First-principles data

Q: What does rMS-RPBEl give for rhombohedral Mg2MnS8Sc3 (R-3m) (pressure: 3 GPa)?
A: The N(E) within ~0.4 eV of EF is 0.139 states/eV per atom, the spin polarisation of the electronic states near the Fermi level is 99.48 % and the maximum spin magnetic moment on a single atom is 3.736 Bohr magnetons.

Task: estimate the AM05 result for tetragonal BrClO8Sb4Sc2 (I4/mmm).
Answer: hole effective mass (harmonic mean over directions) 0.648 m₀

Q: What does r²SCAN give for monoclinic AuCu3Pd (C2/c)?
A: The cell volume per atom is 13.4 Å3/atom.

Task: estimate the PBEsol result for monoclinic Cu5Ni2 (C2/c).
Answer: cell volume per atom 11.1 Å3/atom

Task: estimate the PBEsol result for HfTiZr4Sn4 (P4/m).
Answer: lowest Γ-point phonon frequency excluding acoustic modes (imaginary reported as negative) 73.21 1/cm

Task: estimate the r²SCAN result for vacancy-ordered double perovskite Cs2I6Pt.
Answer: cell volume per atom 43.0 Å3/atom
In the lab, Cs2I6Pt (Fm-3m) shows a volume of 38.59 Å³/atom (diffraction).

Q: What does HSE06+D3(BJ) give for triclinic C12H12Cl4CuN2 (P-1)?
A: The ΔHf is -0.21 eV/atom.

Task: estimate the r²SCAN+rVV10+SOC result for C10H14O4Ni (P-1) (remark: doubtful).
Answer: average electron effective mass 7.28 m₀